Q: What does optPBE-vdW give for intermetallic Fe3Co2Sn3 (R3m, #160) (3 GPa)?
A: The magnetic moment is 0.79 Bohr magnetons per atom.

Q: What does HSE06 give for chalcopyrite CuGaTe2 (+3% strain along the [100] axis, no transverse cell relaxation)?
A: The effective mass of electrons is 0.09 m₀.

Q: What does r2SCAN give for Cs2CaCd2Te4 (cesium calcium cadmium telluride) (C2/m, #12)?
A: The mean atomic volume is 39.0 A^3/atom.

Task: estimate the r2SCAN result for famatinite-type In0.75Ga0.25As.
Answer: K0 61 GPa

Q: What does HISS give for TaO (tantalum oxide) (I-4m2, #119)?
A: The computed VBM–CBM gap is 0.00 eV.

Q: What does PBEsol give for Ta5Mn4Fe (P4/mmm)?
A: The enthalpy of formation is -0.26 eV atom⁻¹.

Q: What does WC give for ordered PbS0.25Se0.5Te0.25 (Cmmm, #65)?
A: The computed VBM–CBM gap is 0.24 eV.

In the lab, unstrained Al4CO4 (Cmc21) shows a volume of 12.46 Å³/atom (diffraction).
Q: What does r²SCAN+D4 give for Al4CO4 (Cmc21, #36) (uniaxial strain ∥ [001]: +1.5%)?
A: The mean atomic volume is 12.3 A^3/atom.

Q: What does MS2 give for HfIrSi (P-62m) (on the lattice of TiIrSi)?
A: The density of electronic states g(E) within roughly 0.2 eV on either side of the Fermi level is 0.434 states/eV per atom.

Task: estimate the M05-2X result for Cd2Ta2O7 (cadmium tantalum oxide) (C2/m, #12).
Answer: computed direct band gap 8.146 eV

Q: What does MACE-MPA-0 (machine-learned potential) give for Y4CuO7 (yttrium copper oxide) (C2/m, #12)?
A: The arithmetic mean of the Voigt and Reuss shear moduli is 46.46 GPa, the VRH-averaged elastic modulus E is 125.2 GPa, the ν (Hill average) is 0.347, the polycrystalline P-wave velocity is 5.999 km s⁻¹, the polycrystalline transverse sound velocity is 2.900 km s⁻¹ and the θD from elastic constants is 409.5 K.

Q: What does PET-OMAD-S (machine-learned potential) give for Al3As5Ga4Sb2 (R3m, #160)?
A: The K0 is 58 GPa.

Q: What does revTPSS give for ordered Ge1.25Si1.75C (Pm, #6)?
A: The computed VBM–CBM gap is 0.00 eV.

Q: What does rVV10 give for C16H20S2 (P-1, #2) (4 GPa)?
A: The lowest optical-branch frequency at the BZ center (negative for an imaginary mode) is 66.09 cm⁻¹.

Q: What does PBEsol give for intermetallic Mg4LaZn (Pmma, #51)?
A: The mean atomic volume is 23.6 A^3/atom.

Task: estimate the HSE06 result for intermetallic TiAu6Zn (P4/mmm, #123) (remark: doubtful: it relaxed to a cell whose proportions differ from the given one's by over 8%).
Answer: computed VBM–CBM gap 0.00 eV

Q: What does LDA give for GeHfO4 (Cmmm, #65)?
A: The harmonic mean of the directional hole effective masses is 1.652 m₀.

Q: What does r2SCAN give for intermetallic NbAuAl (P63/mmc, #194)?
A: The density of electronic states g(E) within roughly 0.2 eV on either side of the Fermi level is 0.600 states/eV per atom, the arithmetic mean of the Voigt and Reuss shear moduli is 74.24 GPa, the VRH-averaged elastic modulus E is 194.5 GPa, the c11 is 282.3 GPa, the c12 is 146.5 GPa and the c13 is 110.6 GPa.

Q: What does CAM-B3LYP give for ordered Mg0.125Cd0.5Zn0.375Te (P3m1, #156)?
A: The computed direct band gap is 4.093 eV.

Task: estimate the PET-OMAD-S (machine-learned potential) result for Cd6SSe3Te2 (P3m1, #156).
Answer: lowest optical-branch frequency at the BZ center (negative for an imaginary mode) 32.03 cm⁻¹

Task: estimate the PET-OMAD-S (machine-learned potential) result for Cu2S2SeSi (Cc, #9).
Answer: lowest optical-branch frequency at the BZ center (negative for an imaginary mode) 55.23 cm⁻¹

Q: What does r2SCAN give for AgCuHgHfS4 (I-4)?
A: The mean atomic volume is 22.7 A^3/atom.

Q: What does PBEsol give for Fe2PdPtTe8 (iron palladium platinum telluride) (C2/m, #12)?
A: The magnetic moment is 0.13 Bohr magnetons per atom.

Task: estimate the HSE06 result for Hf4Zr4Mo3WIr4 (P-43m) (-1.5% biaxial strain in the (001) plane).
Answer: mean atomic volume 17.2 A^3/atom